Simulation summary

AlNb3O6 (R-3c), treated as non-magnetic by r2SCAN => E_f -2.71 eV atom⁻¹
HgSe (I4/m) by r2SCAN+rVV10 => magnetic moment 0.00 μB per atom
K4Cu3Cl8 (Cmmm) by r2SCAN+rVV10 => magnetic moment 0.00 μB per atom
La3AgSiSe7 (P63) by HSE06 => magnetic moment 0.00 μB per atom
Li2SrSnS4 (I-42m) by r2SCAN+rVV10 => mass density 3.28 g cm⁻³, formation energy with respect to competing phases -15 meV atom⁻¹, cohesive energy of the solid 4.06 eV atom⁻¹; vs experiment: density 3.296 g/cm³ (tetragonal, calculated from X-ray cell)
BaMnBiF (P4/nmm) by r2SCAN => calculated E_gap 1.05 eV
PbMg2F6 (Fm-3m) by HSE06 => E_f -3.20 eV atom⁻¹
AgGaCl4 (P-42c) by r2SCAN => magnetic moment 0.00 μB per atom
BaInGe (P63/mmc) by r2SCAN => bulk modulus K 39 GPa
LaYO3 (R3c), compare: mixture by LDA => DFT-LDA atomic volume 14.99 Å^3/atom, E_form calculated within the LDA -3.787 eV atom⁻¹
vacancy-ordered double perovskite Cs2PtI6 by r2SCAN => cell volume per atom 43.0 Å^3/atom; vs experiment: volume 40.73 Å³/atom (diffraction)
Li2AgP (P63/mmc) by HSE06 => E_f -0.55 eV atom⁻¹
Hg (Pm-3n) by PBE => cell volume per atom 31.6 Å^3/atom; vs experiment: Hg (P21/c): volume 45.13 Å³/atom (diffraction)
CrTe2 (Pa-3) by r2SCAN (remark: the magnetic order is undecided) => maximum local magnetic moment 3.23 μ_B, volume magnetization μ0M 0.00 T, spin polarization ratio at the Fermi energy (absolute value) 0.0 %, energy of the lowest non-ferromagnetic order relative to the ferromagnetic state -1 meV per magnetic atom; vs experiment: CrTe2 (P-3m1): saturation moment per atom 0.7 μB (magnetisation)
Bi8B27O36F9 (P1) by r2SCAN+rVV10 => E_f -2.34 eV atom⁻¹
LiBaAs (P-6m2) by G0W0 with spin-orbit coupling => calculated E_gap 1.41 eV
Li3Ni4Zn4Ga5 (P-43m) by r2SCAN => magnetic moment 0.00 μB per atom
Cs3KSiS4 (R3m) by PBE => cell volume per atom 36.3 Å^3/atom
ZnAl2Te4 (I-42m) by r2SCAN+rVV10 => mass density 4.81 g cm⁻³, formation energy with respect to competing phases 100 meV atom⁻¹, cohesive energy of the solid 3.19 eV atom⁻¹; vs experiment: ZnAl2Te4 (defect chalcopyrite (uncertain), I-4): density 4.95 g/cm³
Li3CuW2O8 (R-3m) by r2SCAN => E_f -2.14 eV atom⁻¹
KMn2O4 (P21/m) by r2SCAN => E_f -2.08 eV atom⁻¹
La2GeI2 (R-3m) by r2SCAN+D4 => mass density 5.26 g cm⁻³, formation energy with respect to competing phases -20 meV atom⁻¹
GdTa4C5 (R-3m) by r2SCAN => mass density 13.08 g cm⁻³, formation energy with respect to competing phases -3 meV atom⁻¹, cohesive energy of the solid 8.02 eV atom⁻¹, DOS at EF 0.26 per eV per atom
Nb2AlC MAX phase by r2SCAN => shear modulus of elasticity 120 GPa, E 296 GPa; vs experiment: shear modulus 117 GPa (polycrystal, ultrasonic speeds of sound), Young's modulus 286 GPa (polycrystal, ultrasonic speeds of sound)